DFT results

Crystal & Space group & Method & Remark & E$_{form}$ [eV per atom] & observed \\
\hline
barium sulfide Ba$_{2}$S$_{3}$ & P$\bar{1}$, no. 2 & rVV10 & doubtful: it includes the strain energy of another functional's geometry & -1.77 & - \\
HfTe & P-6m2 & PET-OMat-S (machine-learned potential) & - & -0.67 & - \\
VWSe2Te2 & P3m1 & HSE & doubtful: it includes the strain energy of another functional's geometry & -0.50 & - \\
Ca4NPTe & Cmcm & LDA & - & -1.37 & - \\
titanium lead oxide TiPb$_{2}$O$_{6}$ & P$\bar{3}$1m, no. 162 & r²SCAN & - & -1.59 & - \\
lanthanum gallium silicide LaGaSi & Pmmm, no. 47 & HSE & - & -0.81 & - \\
Cd3HgSSeTe2 & Amm2 & GGA-PBEsol & - & -0.38 & - \\
intermetallic LiRu & P$\bar{6}$m2, no. 187 & RPA@r2SCAN & doubtful: it includes the strain energy of another functional's geometry & 0.24 & - \\
intermetallic MgAu$_{2}$ZnGa & P3m1, no. 156 & RPA@r2SCAN & doubtful: it includes the strain energy of another functional's geometry & -0.33 & - \\
niobium carbide Nb$_{4}$C$_{3}$ & C2/m, no. 12 & PET-MAD-S 1.6 (machine-learned potential) & - & -0.67 & - \\
zeta′-Au$_{5}$Sn & - & GGA-PBEsol & - & -0.06 & formation enthalpy = -34.8 kJ/mol (ζ′, hcp) \\
Rb$_{2}$SnGeSbBi & Cm, no. 8 & HSE & - & -0.27 & - \\
sodium cobalt fluoride NaCoF$_{6}$ & R$\bar{3}$, no. 148 & r²SCAN & - & -2.00 & - \\
titanium iridium nitride Ti$_{2}$IrN & R$\bar{3}$m, no. 166 & HSE & - & -1.33 & - \\
YSbV$_{2}$O$_{8}$ & P2, no. 3 & LAK & doubtful: it includes the strain energy of another functional's geometry & -2.64 & - \\
SrIr2O6 & P-31m & GGA-PBEsol & - & -1.33 & - \\
In$_{2}$GaP$_{2}$As & P3m1, no. 156 & GGA-PBEsol & - & -0.21 & - \\
barium tin oxide Ba$_{4}$Sn$_{3}$O$_{10}$ & I4/mmm, no. 139 & LAK & doubtful: it includes the strain energy of another functional's geometry & -2.62 & - \\
K$_{2}$HOCl & P2$_{1}$/m, no. 11 & HSE & doubtful: it includes the strain energy of another functional's geometry & -1.64 & - \\
indium gold bismuth antimonide In$_{4}$Au$_{4}$BiSb$_{3}$ & P$\bar{4}$3m, no. 215 & r²SCAN & - & -0.07 & - \\
ordered LiBaSb$_{0.5}$As$_{0.5}$ & P$\bar{6}$m2, no. 187 & GGA-PBEsol & - & -0.97 & - \\
Ag2InAlS2Se2 & P1 & GGA-PBEsol & - & -0.53 & - \\
strontium platinum tin silicide SrPtSn$_{2}$Si & I4mm, no. 107 & PET-OMat-S (machine-learned potential) & - & -0.60 & - \\
cadmium scandium gold silicide CdScAu$_{2}$Si$_{2}$ & P$\bar{6}$m2, no. 187 & SCAN & doubtful: it includes the strain energy of another functional's geometry & -0.53 & - \\
ordered K$_{0.5}$Rb$_{0.5}$AgO$_{2}$ & Amm2, no. 38 & GGA-PBEsol & - & -0.72 & - \\
V2AlC MAX phase & P63/mmc & r2SCAN+rVV10 & - & -0.62 & formation enthalpy = -188 kJ/mol (give or take 0.037, at 298 K, from a reaction's equilibrium temperature) \\
intermetallic HfTiPd & P4/nmm, no. 129 & MACE-MPA-0 (machine-learned potential) & - & -0.48 & - \\
HfPt$_{4}$Se$_{9}$Te & P3m1, no. 156 & r2SCAN+D3(BJ) & - & -0.60 & - \\
In$_{4}$GaBSb$_{6}$ & C222, no. 21 & GGA-PBEsol & - & 0.08 & - \\
β-gallium(III) nitride & - & RPA@r2SCAN & - & -0.63 & GaN (P63mc): formation enthalpy = -37.7 kcal/mol (standard heat of formation extracted from N2 equilibrium pressure curve, equilibrium N2 pressure) \\
intermetallic ScAuIn & F$\bar{4}$3m, no. 216 & HSE & doubtful: it includes the strain energy of another functional's geometry & -0.64 & - \\
nickel palladium oxide Ni$_{3}$PdO$_{4}$ & Fmmm, no. 69 & r²SCAN & - & -0.97 & - \\